Computed values

compound	symmetry	case	method	remark	highest phonon wavenumber at q = 0 (without LO–TO splitting) [cm^-1]	measured
Tl3Ga3SeS2Te3	#1	external pressure of 2 GPa	PET-OMAD-S+D3(BJ) (machine-learned potential)	without LO-TO splitting	321	-
Ta8MnMo	#2	external pressure of 7.5 GPa	MACE-MPA-0 (machine-learned potential)	without LO-TO splitting	244	-
SrPt3In2	#191	-	rev-vdW-DF2	without LO-TO splitting	210	-
MgLaIrGe2	#119	-	DFT-PBEsol	without LO-TO splitting	311	-
LaCo2Ag	#123	-	DFT-PBEsol	without LO-TO splitting	195	-
CuBiZrS4	#74	external pressure of 2 GPa	SevenNet-0 (machine-learned potential)	without LO-TO splitting	331	-
chalcopyrite cadmium silicon arsenide	-	(100) plane strained biaxially by -1%	hybrid DFT (HSE06)	without LO-TO splitting	401	-
AlSiTe3	#12	(001) plane strained biaxially by +1%	r2SCAN+rVV10	without LO-TO splitting	501	-
orthorhombic SiS2	Ibam	+3% uniaxial strain along [100]	r2SCAN+D3(BJ)	without LO-TO splitting	625	unstrained SiS2 (bulk chain structure of edge-sharing tetrahedra, Ibam): highest zone-centre phonon 630 cm⁻¹ (Raman)
Cs3Au3P2	#166	uniaxial [11-20] strain of +2.25%, laterally clamped	DFT (r2SCAN)	without LO-TO splitting	302	-
yuanjiangite (AuSn)	-	+1% uniaxial deformation along [0001]	hybrid DFT (HSE06)	without LO-TO splitting	145	-
AgHg2GaS4	#121	(001) plane strained biaxially by -1%	hybrid DFT (HSE06)	without LO-TO splitting	337	-